Computed values

compound  space group  system  method  remark  result  lab value
monoclinic Ti₃Ta₇ intermetallic  No. 10  -  DFT-PBEsol  -  bulk modulus 171 GPa  -
BeCr2S4  Fd-3m  (100) surface  DFT (r2SCAN)  -  surface energy 0.8 J/m2  -
tetragonal Ta₃Nb₆H₅O₇  No. 123  -  r2SCAN, intrinsic part, bands filled at 300 K  -  spin Hall conductivity in r2SCAN -91 ħ/e S/cm; spin Hall conductivity in r2SCAN with the spin along its own flow 31 ħ/e S/cm  -
orthorhombic chromium oxide Cr₃O₈  No. 65  -  Meep, on r2SCAN  -  wire-grid extinction ratio at 365 nm 16.9 dB; wire-grid transmittance at 365 nm 61 %  -
monoclinic In₂P₂O₇  No. 14  -  G0W0@r2SCAN  -  calculated least direct gap by G0W0, before the exciton 6.37 eV  -
hexagonal technetium germanide Tc₃Ge  No. 194  -  DFT (r2SCAN)  -  calculated band gap 0.0 eV  -
monoclinic FePO₄  -  -  Boltzmann equation in the hybrid HSE06  without scattering by spins  ratio of the best direction's lattice thermal conductivity to the worst's at 300 K by the Boltzmann equation in HSE06 1.36; lattice thermal conductivity in its worst direction at 300 K by the Boltzmann equation in HSE06 1.53 W/(m K); mean lattice thermal conductivity in HSE06 at 300 K 1.8 W/(m K)  -
orthorhombic silver palladium gold oxide AgPdAuO₄  No. 26  -  DFT (r2SCAN)  -  density 7.46 g/cm³; energy above competing phases 55 meV/atom; cohesive energy 3.39 eV/atom  -
Th3GeO8  P4/nbm  start: r²SCAN, carriers: holes  G0W0@r2SCAN, with spin-orbit coupling where it matters, averaged at 300 K, over all directions  -  mean hole mass by G0W0 7.66 mₑ  -
Hf4ZrN6  Cmcm  -  DFT (r2SCAN)  -  bulk modulus 242 GPa  -
rhombohedral platinum iridium oxide PtIrO₂  No. 166  -  DFT (r2SCAN)  -  shear modulus 60 GPa; Young's modulus 165 GPa  -
hexagonal scandium magnesium titanium boride ScMgTiB₆  No. 191  -  DFT (r2SCAN)  -  logarithmic mean energy of the phonons that couple 56.3 meV; London penetration depth without defects in r2SCAN 56 nm; coherence length without defects in r2SCAN 1355 nm; spread of the superconducting gap over the Fermi surface in r2SCAN 727 %; product of λ and the phonons' mean square energy in r2SCAN 1482 meV²  -
orthorhombic InSbS₃  No. 62  carriers: electrons  HSE06 with spin-orbit coupling where it matters, at 300 K  -  density-of-states mass of the electrons in HSE06 0.96 mₑ  -
rhombohedral CrSi₁₂As₆  No. 148  spin-paired calculation  DFT (r2SCAN)  -  volume 22 Å³/atom  -
NiAs-type MnO  P63/mmc  -  r2SCAN+U  -  volume 11 Å³/atom  MnO (Fm-3m): volume 10.97 Å³/atom (diffraction)
rhombohedral thallium hafnium molybdenum oxide Tl₂HfMo₃O₁₂  No. 155  -  r2SCAN+U  -  formation energy -2.1 eV/atom  -